Computed values

compound; space group; case; method; remark; calculated band gap [eV]; expt.
Al6PAs5; P3m1; -; LDA; -; 1.3; -
Sn6CuAu2Pt3; P-3m1; -; PW91; -; 0.0; -
NiTi5BSi2; Amm2; biaxial ε_∥ = +2%, (001) plane; PBE; -; 0.0; -
TaNa2SbO6; Fm-3m; under 12 GPa; PBEsol; -; 3.8; -
In4ZnMgO8; F-43m; -; PBE0; -; 3.7; -
Mg4TeO7; F-43m; -; LAK; -; 1.6; -
CrNbN2; P-6m2; -; PBE; -; 0.0; -
Cd2ZnSeTe2; Imm2; +6.75% shear strain between [010] and [001]; WC; -; 0.6; -
ScCuRbN2; P-4m2; uniaxial [100] strain of +1%; PBE; -; 0.0; -
K2Sr8Si3S5; Fmm2; at 1.5 GPa; PBE; -; 0.0; -
WZrS4; -; sheet, on the lattice of WMoS4; HSEsol; -; 0.0; -
InSc4N5; Immm; uniaxial [001] strain of -1.2%; PBE0; -; 2.3; -
Cs3AgO; P63/mmc; -1% biaxial strain in the (10-10) plane; HSE06@PBE; -; 2.5; -
H2ZrTeO6; R-3; -; HSE06@PBE; -; 4.6; -
BiSb3Te6; R3m; -; r2SCAN+rVV10; doubtful: the gap is so narrow that the bands may be crossed or inverted; 0.1; BiSb3Te6 (alloy, R-3m): band gap 0.17 eV (FTIR absorption edge)
ScTaO4; C2/c; -; HSE03; -; 5.1; -
hexagonal GaInO3; P63/mmc; biaxial ε_∥ = -1.5%, (11-20) plane; HSE06@PBE; -; 3.5; unstrained GaInO3 (β-Ga2O3 type, C2/m): band gap 3.3 eV (approximate)
ZrCo2Si2; I4/mmm; biaxial ε_∥ = -3%, (001) plane; PBEsol; -; 0.0; -
Sc2Ge2Te5; P-3m1; -; vdW-DF-C09; -; 0.6; -
aluminium chloride; C2/m; -; HSE06@PBE; -; 6.6; -
CdSn4S5; I-4m2; -; HSE06; doubtful: so small a gap may close between the k-points; 0.0; -
Nb2Pd3S8; Pbam; -; PBEsol; -; 0.6; -
indium oxybromide; Pmmn; uniaxially strained by +4.5% along [010], zero transverse strain; GW (G₀W₀@PBE); -; 3.4; -
Bi5SbSe6; P3m1; +6.75% shear strain between [1-100] and [0001]; r2SCAN+D4; -; 0.0; -